* cubic magnesium sulfide in Fm-3m, cubic, on the lattice of MgSe: DFT-PBEsol bulk modulus 40 GPa [experimental value: MgS (Fm-3m): bulk modulus 78.9 GPa (powder, high-pressure equation of state)]
* trigonal InB4AlN6 in P3m1, trigonal: PET-OMat-S (machine-learned potential) bulk modulus 241 GPa
* indium antimonide, on the lattice of GaSb: PET-OMat-S (machine-learned potential) bulk modulus 84 GPa [experimental value: unstrained InSb (phase not stated): bulk modulus 46.9 GPa (298 K, cubic, from single-crystal elastic constants)]
* O3-NaCoO2 in R-3m: DFT-PBEsol bulk modulus 152 GPa